DFT results

PET-OMAD-S (machine-learned potential) run on In3GaAl2Sb6 (P3m1) finished: mean atomic volume = 31.7 Å^3/atom
GGA-PBE run on ordered LiTa0.5Nb0.5O3 (R-3), +2% biaxial strain in the (0001) plane, other dimensions held finished: hole effective mass (harmonic mean over directions) = 1.918 m_0
GGA-PBEsol run on TiO2 (P3221), +2.4% biaxial strain in the (11-20) plane finished: mean atomic volume = 20.0 Å^3/atom; vs measured: unstrained TiO2 (P42/mnm): volume 10.40 Å³/atom (diffraction)
DFT-LDA run on Pt2NiCu9 (P4/mmm), -3% biaxial strain in the (110) plane (remark: doubtful) finished: mean density of states in a window of roughly ±0.4 eV centred on E_F = 0.428 states/eV per atom
AM05 run on Zr5TiN6 (Pmmm) finished: mean density of states in a window of roughly ±0.4 eV centred on E_F = 0.351 states/eV per atom
rev-vdW-DF2 run on AlBNP (P-6m2) finished: ρ = 2.199 g/cm3, mean nearest-neighbour distance = 2.077 Å, lattice constant a = 3.597 Å, c lattice constant = 5.579 Å, ⟨d_NN⟩ (Al site, 3-fold coordination) = 2.077 Å
DFT-LDA run on InAl2F9 (P4/mmm), at 3 GPa finished: hole effective mass (harmonic mean over directions) = 2.723 m_0
r2SCAN meta-GGA run on ordered Hg0.5Zn0.5S0.5Te0.5 (R3m), at 2 GPa (remark: without LO-TO splitting) finished: highest optical phonon frequency at Γ = 308 cm-1
TPSS run on NaAs (P212121), at 2 GPa finished: electron effective mass = 0.30 m_0
HSE06@PBE run on SiGe5 (I-4m2) finished: calculated lowest direct band-gap energy E_dir = 0.986 eV
DFT-LDA run on NiS (Cmc21), on the lattice of MnS finished: mean density of states in a window of roughly ±0.4 eV centred on E_F = 1.227 states/eV per atom, maximum local spin moment = 0.000 μB; vs measured: unstrained NiS (phase not stated): ordered moment 1.7 μB (for Ni, antiferromagnetic phase, absolute moment)
GGA-PBEsol run on SnTi2N2O (I4mm) finished: mean atomic volume = 12.7 Å^3/atom
DFT-LDA run on NaAu2Ag2P4 (P-3m1), on the lattice of NaAu2Cu2P4 finished: mean nearest-neighbour distance = 2.339 Å, ⟨d_NN⟩ (Ag site, 4-fold coordination) = 2.427 Å
optB88-vdW run on AuCuSn2 (Imm2) finished: mean atomic volume = 22.1 Å^3/atom
rev-vdW-DF2 run on ordered MoS0.25Se0.25Te1.5 (Pm) finished: mean atomic volume = 23.7 Å^3/atom
GGA-PBEsol run on CdAlGaS4 (I-4), -3% biaxial strain in the (110) plane, other dimensions held finished: hole effective mass (harmonic mean over directions) = 0.448 m_0, strain energy = 13.80 meV per atom, mean biaxial stress (tension positive) = -3.369 GPa